## Pb2Zn2SSe3 (P3m1)
PET-OMAD-S (machine-learned potential) results
remark: without LO-TO splitting
top optical phonon: 253 cm⁻¹

## Ti3NiS6 (R-3), -3% [1-100] uniaxial strain
PBEsol results
density of states within about 0.2 eV of the Fermi level: 0.360 states/eV per atom
energy relative to the unstrained cell: 7.909 meV/atom
uniaxial stress, positive in tension: -5.130 GPa

## Cu3PS4 (P-43m)
r2SCAN results
shear modulus (Hill average): 33.50 GPa
Young's modulus (Hill average): 89.20 GPa
elastic constant C11: 116.7 GPa
elastic constant C12: 73.82 GPa
elastic constant C44: 45.22 GPa
Poisson's ratio (Hill average): 0.331

## C26H18Se2 (P-1), at 4 GPa
HSE06+D3 results
longest distance from H to its first shell of neighbours: 1.082 Å
change in volume: -18.24 %

## AgCu3Au3In (P-6m2), at 6 GPa
optPBE-vdW results
volume: 15.9 Å³ per atom

## Hf2ZrSn2S10 (P-3m1)
r2SCAN results
remark: doubtful: it includes the strain energy of another functional's geometry
energy of formation: -1.30 eV per atom

## Ba3Sr2CaPd3Ag3 (C2), +1% isotropic strain within the (100) plane
PBEsol results
theoretical band gap: 0.00 eV

## ZnHf4In5 (P4/mmm)
MACE-MPA-0 (machine-learned potential) results
remark: without LO-TO splitting
top optical phonon: 146 cm⁻¹

## TaWAs2 (Imm2)
HSE06 results
density of states within about 0.2 eV of the Fermi level: 0.341 states/eV per atom

## C15 ZrFe2 (Fd-3m)
PET-OMat-S (machine-learned potential) results
volume: 14.5 Å³ per atom
experimental value: volume = 14.83 Å³/atom (diffraction)

## InGaAsSb (P4/mmm)
PBEsol results
volume: 23.2 Å³ per atom

## C7H7Cl2CuN7 (P-1), at 3 GPa
r2SCAN+D3(BJ) results
remark: doubtful: two programs disagree under rVV10
longest distance from Cl to its first shell of neighbours: 2.793 Å

## Mg2Hg2ZnS5 (R3m)
HSE06 results
theoretical band gap: 1.51 eV

## Ti7CoCu8 (Pmm2), uniaxial strain ∥ [001]: +3%, transverse dimensions constant
PBEsol results
theoretical band gap: 0.00 eV

## LiVIrAl (F-43m), lattice parameters set to LiTaIrAl values
HSE06 results
theoretical band gap: 0.89 eV

## WSnTe4 (Cm)
vdW-DF3-opt2 results
remark: doubtful: it includes the strain energy of another functional's geometry
energy of formation: 0.08 eV per atom

## Al2NbW5 (Cmmm)
r2SCAN results
density: 13.95 g/cm³
mean distance to the nearest neighbour: 2.716 Å
lattice constant a: 6.615 Å
lattice constant b: 13.01 Å
lattice constant c: 5.898 Å
mean distance from the Al site to its 8 nearest neighbours: 2.730 Å

## Ta2Nb2VC5 (R3m), -0.75% isotropic strain within the (0001) plane
r2SCAN results
density of states within about 0.2 eV of the Fermi level: 0.375 states/eV per atom
mean in-plane stress, positive in tension: -4.633 GPa

## beta-HgS (F-43m), -0.75% isotropic strain within the (001) plane
r2SCAN results
volume: 26.1 Å³ per atom
experimental value: unstrained HgS (F-43m): volume = 25.05 Å³/atom (diffraction)

## kesterite Ag2ZnSiS4, -4.5% biaxial strain parallel to (001), zero out-of-plane strain
r2SCANh results
theoretical band gap: 3.12 eV
experimental value: unstrained Ag2ZnSiS4 (Pc): optical gap = 3.28 eV

## RbHg2GaTe4 (I222)
PBEsol results
volume: 35.5 Å³ per atom

## ZnRhCl6 (R-3)
r2SCAN results
density of states within about 0.2 eV of the Fermi level: 0.686 states/eV per atom

## FePdNi (C2/m)
mBEEF results
energy of formation: -0.14 eV per atom

## Ti4CoCu (P4/mmm), +1% isotropic strain within the (110) plane
PET-OMat-S (machine-learned potential) results
volume: 15.0 Å³ per atom

## Sr2NiO3Br (P4/nmm), lattice parameters set to Sr2NiO3Cl values
HSE06 results
theoretical band gap: 0.00 eV

## BaSrLaTaO6 (Cm)
mBJ results
mean electron mass: 1.45 electron masses

## SrCaAu2Ga2 (P-3m1)
LDA results
theoretical band gap: 0.00 eV

## NiAg (Pmma)
PBEsol results
bulk modulus: 159 GPa

## In4Al3NAs6 (R3m), +3% biaxial strain in the (0001) plane
r2SCAN results
strain normal to the (0001) plane: -1.595 %

## AlB4N5 (Imm2)
HSE06 results
theoretical band gap: 4.69 eV

## HfGe7N8O4 (Imm2)
MACE-MPA-0 (machine-learned potential) results
volume: 13.8 Å³ per atom

## SrPdF5 (Immm)
r2SCAN results
energy of formation: -2.65 eV per atom